Compound	Space group	Case	Theory	Remark	Computed smallest direct gap [eV]	experimental value
Cd4ZnTe5	Imm2	(100) face, 6.9 Å film	PBE	-	1.514	bulk Cd4ZnTe5 (alloy, F-43m): band gap 1.57 eV (300 K, optical transmission cut-on)
KH2N	P42/ncm	(100) face, 7.4 Å film	PBEsol+D3	-	2.379	-
LaNO4	I41/amd	(110) face, 10.0 Å film	PBEsol	-	3.101	-
PbSnSSe	R3m	(11-20) face, 10.7 Å film	r2SCAN+rVV10	-	0.883	-
Ge2Sn	P-3m1	(11-20) face, 6.4 Å film, hydrogen-capped	r2SCAN	-	1.302	-
InGaN2	P3m1	-	PBE+D4	-	0.343	In0.5Ga0.5N (alloy, wurtzite, P63mc): band gap 1.75 eV (film, 295 K, optical absorption)
Zn2SeTe	P3m1	(11-20) face, 8.3 Å film	PBEsol+U	-	2.115	bulk ZnSe0.5Te0.5 (alloy, F-43m): band gap 2.3 eV
Ga3AlN4	Cm	-	PBE	-	2.662	Ga3AlN4 (alloy, P63mc): band gap 3.95 eV (film, 106 nm, 300 K, spectroscopic ellipsometry)
alpha-quartz silica	P3121	(0001) face, 9.2 Å film	PBE	-	3.611	bulk SiO2 (P42/mnm): optical gap 8.75 eV (single crystal, 290 K, optical absorption threshold)
rubidium hexafluorosilicate (Rb2SiF6)	Fm-3m	(110) face, 6.1 Å film	r2SCAN	-	7.662	-
AgGaBr4	C2/m	isolated sheet, 2 layers	PBE+D3(BJ)	-	1.255	-
NaCl-type barium selenide	-	(110) face, 13.9 Å film	HSE06@PBE	-	2.653	bulk BaSe (NaCl type, Fm-3m): smallest direct gap 3.66 eV (single crystal, 2 K, direct gap at X point)
LiScS2	P-6m2	(11-20) face, 8.7 Å film	PBEsol	-	1.651	-
titanium orthosilicate (TiSiO4)	Cmmm	(010) face, 12.6 Å film	vdW-DF-cx	-	1.071	-
HfThSi2O8	I-4m2	(100) face, 3.4 Å film	r2SCAN+rVV10	-	4.271	-
Ga3AlS6	Cm	(010) face, 7.3 Å film	PBE+D3	doubtful: the cells may differ in a second way, such as a distortion that only some of them made, so their differences needn't come from the stated change	1.473	-
Hg2Zn3S4Se	Imm2	(010) face, 7.9 Å film	vdW-DF-cx	-	1.218	-
LiSbF2Br2	Pmn21	(100) surface, 3.9 Å film	PBE0@PBE	-	4.841	-
α-zinc chloride	-	(110) face, 9.7 Å film	PBE+D3	-	3.798	-
B1 calcium telluride	-	-	WC	-	2.508	-
In2AlP2As	Cm	(010) surface, 4.1 Å film	PBE0@PBE	-	3.351	-
ferroselite (iron diselenide)	-	-	LDA	-	0.681	-
1T-hafnium disulfide	P-3m1	-	PBE+D3(BJ)	-	1.798	-
InAl2BP4	P3m1	(11-20) face, 7.5 Å film	PBE0@PBE	-	2.759	-